DFT results

crystal	symmetry	system	theory	remark	maximum zone-center phonon frequency (no LO-TO splitting) [cm⁻¹]	lab value
Sc2S3 (scandium sesquisulfide)	R-3, no. 148	-	r²SCAN+D3(BJ)	without LO-TO splitting	361	-
zincblende beryllium selenide	-	-	PBEsol	without LO-TO splitting	509	BeSe (F-43m): highest zone-centre phonon = 501 cm⁻¹ (film, Raman scattering)
NiGaP	F-43m, no. 216	-	MACE-MPA-0 (machine-learned potential)	without LO-TO splitting	203	-
ordered K0.5Rb0.5AgO2	Amm2, no. 38	-	r²SCAN	without LO-TO splitting	595	-
Ca4ZnO5	I4, no. 79	+1.8% [001]/[110] shear strain	r²SCAN	without LO-TO splitting	453	-
LiY2O3H	Immm, no. 71	-	MACE-MPA-0 (machine-learned potential)	without LO-TO splitting	1571	-
HfZr2C3	P3m1, no. 156	+1.6% isotropic strain within the (0001) plane	r²SCAN	without LO-TO splitting	663	-
CaCu2In	P4/mmm, no. 123	-	PET-OMAD-S (machine-learned potential)	without LO-TO splitting	228	-
alpha-arsenic tritelluride	C2/m, no. 12	+2% isotropic strain within the (001) plane	LDA	without LO-TO splitting	193	unstrained As2Te3 (alpha, monoclinic, C2/m): highest zone-centre phonon = 200 cm⁻¹ (powder, 300 K, Raman spectroscopy)
CsSnCl3	I4/mcm	-	PBEsol0	without LO-TO splitting	245	-
MgYZnGa	F-43m, no. 216	using the MgYAuGa cell parameters	PBEsol	without LO-TO splitting	209	-
ordered Ga0.6Al0.4P0.4Sb0.6	R3m, no. 160	+4.5% [11-20]/[1-100] shear strain	r²SCAN	without LO-TO splitting	424	-